DFT results

According to HSE06@PBE, Ge₂SiN₄ (Cc) (at p = 8 GPa) has a calculated band gap Eg of 4.52 eV.
According to PBE+D3(BJ), Li₃SI (R3) has a hole effective mass mh* harmonically averaged over directions of 0.710 mₑ, a Hill-averaged shear modulus GH of 14.08 GPa, a Young's modulus (Voigt–Reuss–Hill average) of 36.63 GPa, an elastic tensor component C11 of 54.41 GPa and an elastic tensor component C12 of 14.31 GPa.
According to EAM (force field), CoCu3 (P-6m2) (remark: without LO-TO splitting) has a maximum zone-center phonon frequency (no LO-TO splitting) of 278 cm-1.
According to DFT (LDA), cubic GeSe has a Hill-averaged shear modulus GH of 54.31 GPa, a Young's modulus (Voigt–Reuss–Hill average) of 129.5 GPa, an elastic tensor component C11 of 197.3 GPa, an elastic tensor component C12 of 6.68 GPa, an elastic tensor component C44 of 36.58 GPa and a Poisson's ratio νH in the Hill approximation of 0.193.
According to DFT-PBE, TiTaSiGe (Pmmm) (biaxially strained by -2% in the (001) plane) has a V/N of 15.6 Å³/atom.
According to PBE0@PBE, CsHgSbSe₃ (Cmc2₁) has a calculated Eg^dir of 2.397 eV. When CsHgSbSe3 (Cmcm) is measured, the band gap is 1.6 eV (powder, diffuse reflectance).
At the DFT-r2SCAN level, hexagonal close-packed Rh (at p = 1.5 GPa) shows a density of states within about 0.2 eV of the Fermi energy of 1.622 states/eV per atom and an average vF of 3.920 10⁵ m/s.
According to PET-OMat-S (machine-learned potential), CoIr (P4/nmm) (P4/nmm order with 17% unlike pairs) has a V/N of 12.8 Å³/atom.